First-principles data

crystal, symmetry, case, method, theoretical lowest direct band-gap energy E_dir [eV], measured
Ti3Pt2NiGe3, I-4m2, +2.4% biaxial strain in the (001) plane, DFT (PBE), 0.715, -
tetragonal perovskite lead titanate, -, -, LDA (VWN), 2.170, -
Sb2SSeTe, R3m, -, HSE06 hybrid DFT, 0.829, -
In3AlO6, Cm, in the unit cell of AlGa3O6, DFT (PBEsol), 1.077, -
PbPTe3, -, atomically thin sheet, BLYP, 1.055, -
cubic magnesium hexafluorozirconate, -, at p = 20 GPa, PW91, 7.456, -
HfO2, P42/nmc, -1.2% biaxial strain in the (001) plane, HSE06@PBE, 6.591, "unstrained HfO2 (monoclinic, P21/c): smallest direct gap = 5.61 eV (powder, 300 K, diffuse reflectance)"
AlInSc2N4, I-4m2, -, DFT (PBEsol), 1.498, -